DFT results

Formula  Symmetry  Method  Result  observed
Zr5Sn3  P63/mcm  r²SCAN  formation energy -0.63 eV/atom  formation enthalpy -570 kJ/mol, or -0.738 eV per atom
Pd2In3  P-3m1, #164  r²SCAN  shear modulus 44 GPa; Young's modulus 116 GPa  -